r2SCAN+rVV10 run on huntite-type gadolinium ferroborate finished: spin moment of Gd = 6.90 μB, spin moment of Fe = 3.94 μB
r²SCAN run on grossite (monocalcium dialuminate) finished: volume = 12.4 Å³ per atom [expt.: volume 12.43 Å³/atom (diffraction)]